{"formula": "La₂MgMnO₆", "sg": "R-3, rhombohedral", "xc": "HISS", "magnetization M [μ_B/atom]": 0.30}
{"formula": "CdHK₂Sb", "sg": "P2₁/m, monoclinic", "case": "(010)-oriented surface, d_slab = 7.2 Å", "xc": "BLYP+D3", "remark": "doubtful: it includes the strain energy of another functional's geometry", "surface energy γ [J/m^2]": 0.46}
{"formula": "AlIn₄N₅", "sg": "I-4m2, tetragonal", "case": "(100)-oriented surface, d_slab = 5.1 Å", "xc": "DFT-HSE06", "mean NN distance [Å]": 2.015, "film thickness (nucleus to nucleus) [Å]": 3.603, "minimum atomic pair distance r_min [Å]": 1.851}
{"formula": "ScAg8Zn2", "sg": "C2/m", "case": "(110) surface, 4.0 Å film", "xc": "DFT-r2SCAN", "surface energy γ [J/m^2]": 1.16}
{"formula": "CuAlTe2", "sg": "I-42d", "xc": "DFT-HSE06", "computed maximum bandgap in the neighbourhood of the Fermi energy [eV]": 2.221, "computed occupied-unoccupied gap [eV]": 2.221, "expt.": "band gap 2.06 eV"}
{"formula": "In5AlAs6", "sg": "P31m", "case": "neutral As vacancy (site 3 of 3), 36-atom cell", "xc": "MS-PBEl", "remark": "doubtful", "net spin magnetic moment per cell [Bohr magnetons]": 0.248, "largest atomic spin magnetic moment [Bohr magnetons]": 0.021}
{"formula": "Zr3PtNi2Zn3", "sg": "P-62m", "case": "(10-10) surface, 6.0 Å film", "xc": "DFT-HSE06", "computed energy gap [eV]": 0.00}
{"formula": "FeIr₂Pd", "sg": "R-3m, rhombohedral", "case": "(11-20)-oriented surface, d_slab = 6.7 Å", "xc": "vdW-DF", "magnetization M [μ_B/atom]": 0.69}